{"formula": "Zr4SnC2Se", "sg": "P-6m2", "xc": "DFT-PBEsol", "E_form [eV/atom]": -1.1}
{"formula": "WSSe", "sg": "P-6m2", "xc": "r2SCAN+D3(BJ)", "calculated largest energy gap near the Fermi level [eV]": 0.842, "calculated ε(lowest unoccupied) − ε(highest occupied) [eV]": 0.842, "experiment": "WSSe (P3m1): optical gap 1.84 eV (film, 1 layer, photoluminescence band centre)"}
{"formula": "MgZn7O8", "sg": "R3m", "xc": "EV93", "calculated largest energy gap near the Fermi level [eV]": 1.242, "calculated ε(lowest unoccupied) − ε(highest occupied) [eV]": 1.242}
{"formula": "wolframite-type MoNiO₄", "case": "Si atom occupying an O lattice site (next to 2 Mo and 1 Ni), 1 out of 32", "xc": "TM", "remark": "not the ground state", "total spin magnetic moment of the cell [μB]": 12, "largest local spin magnetic moment μ_spin [μB]": 1.482}